Simulation summary

orthorhombic CoNi$_{2}$Si$_{6}$ (space group Immm, #71) (uniaxial [100] strain of -3%) was studied in DFT (PBEsol), where its V/N equals 13 Å³/atom.
Within PET-OMAD-S (machine-learned potential), orthorhombic Zr$_{3}$MoN$_{4}$ (space group Cmmm, #65) (uniaxial [010] strain of +1.5%) is found to have a V/N of 11 Å³/atom.
Within r²SCAN+D3(BJ), wurtzite aluminum nitride (space group P6$_{3}$mc, #186) (under biaxial strain of -0.8% in the (10-10) plane) is found to have a V/N of 10 Å³/atom. In the lab, unstrained AlN (P63mc) shows a volume of 10.43 Å³/atom (diffraction).
rock-salt magnesium selenide was studied in DFT (PBEsol), where its V/N equals 20 Å³/atom.
orthorhombic GdPt$_{2}$AgZn$_{2}$ (space group Imm2, #44) (under biaxial strain of -1.2% in the (001) plane) was studied in PET-OMat-S (machine-learned potential), where its V/N equals 17 Å³/atom.
Within PET-OMat-S (machine-learned potential), monoclinic BaSrCd$_{4}$Si$_{4}$ (space group Cm, #8) (under biaxial strain of +1% in the (001) plane) is found to have a V/N of 24 Å³/atom.
Within DFT (PBE), defect chalcopyrite CdAl$_{2}$Te$_{4}$ (space group I-4, #82) is found to have a V/N of 34 Å³/atom.
Within PBE+D3(BJ), orthorhombic GaSBr (space group Pmmn, #59) (uniaxial [010] strain of -1.2%) is found to have a V/N of 23 Å³/atom.